Simulation summary

PBEsol gives the (100) surface of MgPd2Ag6 (C2/m) (11.5 Å film) a work function of 4.27 eV.
In experiments on UB2 (P6/mmm), the work function is 3.3 eV (extrapolated to 0 K from linear high-temperature dependence). r2SCAN+D4+SOC predicts that a (10-11) slab of AlB2-type UB2 (11.0 Å thick film) has a work function of 3.23 eV.
B1WC gives a chlorine-on-oxygen substitution in cubic Ba2RuInO6 (Fm-3m) (site fraction 1/18) (remark: not the ground state; doubtful) a calculated widest band gap in the vicinity of the Fermi level of 1.069 eV.
Experimentally, PdCoO2 (R-3m) has a = 2.83, c = 17.745 Å (3R delafossite, powder X-ray diffraction). r2SCAN predicts that PdCoO2 delafossite has a unit-cell parameter a of 2.825 angstrom and a unit cell dimension c of 17.75 angstrom.